Calculated properties

Calculations on TlAlPAs (space group #115) with HSE06 yield a calculated VBM–CBM gap of 0.89 eV.

With HSE06, we obtain for K<sub>2</sub>CdBr<sub>3</sub>Cl (space group #8) a calculated VBM–CBM gap of 4.22 eV.

Calculations on Al<sub>3</sub>B<sub>4</sub>N<sub>7</sub> (space group #160) with PBEsol yield a calculated VBM–CBM gap of 2.88 eV.

With LDA, we obtain for ordered GaP<sub>0.5</sub>Sb<sub>0.5</sub> (space group #160) (-2.4% biaxial strain parallel to (0001)) a calculated VBM–CBM gap of 0.00 eV.

Calculations on La<sub>2</sub>Pd<sub>2</sub>PBiO<sub>2</sub> (space group #99) (at 10 GPa) with HSE06 yield a calculated VBM–CBM gap of 0.00 eV.

Calculations on Ni<sub>3</sub>Zn<sub>3</sub>Si (space group #166) with PBEsol yield a calculated VBM–CBM gap of 0.00 eV.

Calculations on scheelite lutetium vanadate (+1.2% biaxial strain parallel to (110)) with PBEsol yield a calculated VBM–CBM gap of 2.49 eV. When unstrained LuVO4 (I41/amd) is measured, the band gap is 3.79 eV (normal-incidence reflectance maximum).

With HSE06, we obtain for Cd<sub>2</sub>Zn<sub>4</sub>Se<sub>4</sub>STe (space group #1) a calculated VBM–CBM gap of 2.14 eV.

Calculations on BaSnTeO6 (space group P-6c2) with GW (G0W0@HSE06) yield a calculated VBM–CBM gap of 5.59 eV.

Calculations on Sr<sub>2</sub>MnSnO<sub>6</sub> (space group #87) (+2.4% biaxial strain parallel to (001)) with r2SCAN+rVV10 yield a calculated VBM–CBM gap of 0.92 eV.

With r²SCAN, we obtain for LaMg<sub>2</sub>Ag<sub>4</sub> (space group #139) a calculated VBM–CBM gap of 0.00 eV.

With r2SCAN+SOC, we obtain for NbMo<sub>4</sub>Pt<sub>2</sub>Cu (space group #115) a calculated VBM–CBM gap of 0.00 eV.

Calculations on 1T-vanadium(IV) sulfide (space group #164) with r2SCAN+SOC yield a calculated VBM–CBM gap of 0.00 eV.

With PBEsol+SOC, we obtain for Ba2IrZnO6 (space group Fm-3m, #225) (+1% biaxial strain in the (001) plane) (remark: not the ground state) a calculated VBM–CBM gap of 0.00 eV.

With DSH, we obtain for ordered Mg<sub>0.6</sub>Zn<sub>0.4</sub>O (space group #12) (-1.5% biaxial strain parallel to (010)) a calculated VBM–CBM gap of 6.26 eV.

Calculations on ordered BaMgSe<sub>1.5</sub>S<sub>0.5</sub> (space group #25) with HSE06 yield a calculated VBM–CBM gap of 2.89 eV.

Calculations on tetragonal scheelite bismuth orthovanadate with DD-r2SCANH yield a calculated VBM–CBM gap of 3.52 eV.

Calculations on BeTe (beryllium telluride) (space group #216) (sheared by +2.25% between the [110] and [001] axes) with r²SCAN yield a calculated VBM–CBM gap of 2.27 eV. Measurements on unstrained BeTe (zincblende, F-43m) find a band gap of 2.7 eV.

With HSE06, we obtain for GaB3N4 (space group P-43m) a calculated VBM–CBM gap of 5.01 eV.

Calculations on Ga3TeSe2 (space group Cm) (+0.5% biaxial strain in the (001) plane) with HSE06+D3(BJ) yield a calculated VBM–CBM gap of 1.34 eV.

With optB88-vdW, we obtain for In<sub>4</sub>N<sub>2</sub>PAs (space group #82) a calculated VBM–CBM gap of 0.00 eV.

With OFR2, we obtain for BaMgAu2Sn (space group I-4m2) a calculated VBM–CBM gap of 0.00 eV.

With HSE06, we obtain for Bi2TeO6 (space group Ccce) (on the lattice of Bi2SeO6) a calculated VBM–CBM gap of 2.46 eV.

With WC, we obtain for NaAg3ZrSe4 (space group P-43m) a calculated VBM–CBM gap of 1.06 eV.

With HISS, we obtain for ZrMoSi2 (space group P21/m) a calculated VBM–CBM gap of 0.00 eV.

With PBE0, we obtain for HgGaAlS3Se (space group P1) a calculated VBM–CBM gap of 3.25 eV.

Calculations on TiN (titanium mononitride) (+2.4% equibiaxial strain in (111), other strain components zero) with WC yield a calculated VBM–CBM gap of 0.00 eV. As measured, unstrained TiN (rock-salt (B1), Fm-3m) has a band gap of 0 eV (a metal, no gap).

With vdW-DF2, we obtain for 1T-platinum(IV) selenide (space group #164) (uniaxial strain ε = +1% along [11-20]) a calculated VBM–CBM gap of 0.00 eV. In the lab, PtSe2 (1T, P-3m1) shows a band gap of 0.62 eV (film, bilayer, scanning tunneling spectroscopy).

With HSE12, we obtain for CaZnSn (space group #216) a calculated VBM–CBM gap of 0.00 eV.

With GW (G0W0@r2SCAN), we obtain for LaSi<sub>2</sub>TaO<sub>8</sub> (space group #119) a calculated VBM–CBM gap of 4.88 eV.

Calculations on Hf<sub>3</sub>SSe<sub>2</sub>Te<sub>3</sub> (space group #156) with MN12-SX yield a calculated VBM–CBM gap of 0.00 eV.

With TM, we obtain for K<sub>2</sub>MgSiS<sub>4</sub> (space group #121) a calculated VBM–CBM gap of 3.91 eV.